We ran rSCAN on rock-salt NaBr in Fm-3m, cubic and found that its volume is 26.3 Å³ per atom. Experimentally, it has a volume of 26.64 Å³/atom (diffraction).
When zinc-blende BeSe in F-43m, cubic (under 3 GPa pressure) is calculated with DFT (PBEsol), the volume is 16.4 Å³ per atom.
We ran r2SCAN+SOC on TiTaVAl5 in P4/mmm, tetragonal and found that its volume is 15.5 Å³ per atom.
When hexagonal TiB2 is calculated with PET-OMAD-S (machine-learned potential), the volume is 8.4 Å³ per atom. Measurements on it find a volume of 8.59 Å³/atom (diffraction).
We ran DFT-LDA on MgGeO3 ilmenite (under 4 GPa pressure) and found that its volume is 9.3 Å³ per atom. In the lab, MgGeO3 (R-3) at ambient pressure shows a volume of 9.67 Å³/atom (diffraction).
When NbMo5Pt2 in P-4m2, tetragonal is calculated with r2SCAN meta-GGA, the volume is 15.8 Å³ per atom.
We ran DFT (PBE) on Re3Ga in Pm-3n, cubic and found that its volume is 14.9 Å³ per atom.
We ran DFT (PBEsol) on fluorite-type SrCl2 in Fm-3m (+1% biaxial strain in the (110) plane) and found that its volume is 27.8 Å³ per atom. Experimentally, unstrained SrCl2 (Fm-3m) has a volume of 28.23 Å³/atom (diffraction).
When cubic VFeSb (under 6 GPa pressure) is calculated with DFT-LDA, the volume is 14.9 Å³ per atom.
When rock-salt CaSe in Fm-3m (+1.5% uniaxial strain along [001]) is calculated with DFT (PBEsol), the volume is 25.5 Å³ per atom.
When TaRuCN in P3m1 is calculated with DFT-LDA, the volume is 12.3 Å³ per atom.
When L12 Ni3Ge (under 4 GPa pressure) is calculated with SevenNet-0 (machine-learned potential), the volume is 11.1 Å³ per atom.
When 2H-SnS2 in P-3m1, trigonal (-2% (0001) biaxial strain) is calculated with PBE+rVV10L, the volume is 23.1 Å³ per atom.
We ran DFT (PBE) on Li in Im-3m (started as bcc) and found that its volume is 20.3 Å³ per atom. In the lab, it shows a volume of 21.61 Å³/atom (293 K, diffraction).
We ran r2SCAN meta-GGA on TiMoC in R3m, rhombohedral and found that its volume is 12.7 Å³ per atom.
We ran PET-OMAD-S+D3(BJ) (machine-learned potential) on Be4TeSe3 in P-43m and found that its volume is 17.6 Å³ per atom.
We ran DFT (PBEsol) on Hf2ZrTaN4 in I-4m2, tetragonal and found that its volume is 11.2 Å³ per atom.
When Pt2Cu3 in P-3m1, trigonal is calculated with EAM (force field), the volume is 13.8 Å³ per atom.
When fluorite-type CoSi2 (under 5 GPa pressure) is calculated with r2SCAN meta-GGA, the volume is 12.2 Å³ per atom. In the lab, CoSi2 (Fm-3m) at ambient pressure shows a volume of 12.87 Å³/atom (diffraction).
When rock-salt NaCl in Fm-3m (-0.75% biaxial strain in the (001) plane) is calculated with DFT (PBEsol), the volume is 21.6 Å³ per atom. In experiments on unstrained NaCl (Fm-3m), the volume is 21.99 Å³/atom (293 K, diffraction).
When SnGe in P63mc, hexagonal is calculated with optB88-vdW, the volume is 29.7 Å³ per atom.
We ran PET-OMAD-S (machine-learned potential) on SnSiO4 in I41/a, tetragonal and found that its volume is 9.8 Å³ per atom.
We ran CHGNet 0.3.0 (machine-learned potential) on epsilon-Ti2N (uniaxially strained by +2.4% along [110]) and found that its volume is 12.5 Å³ per atom. In the lab, unstrained Ti2N (P42/mnm) shows a volume of 12.37 Å³/atom (diffraction).
When fluorite-type SrF2 is calculated with r2SCAN+rVV10, the volume is 16.0 Å³ per atom. In the lab, it shows a volume of 16.26 Å³/atom (diffraction).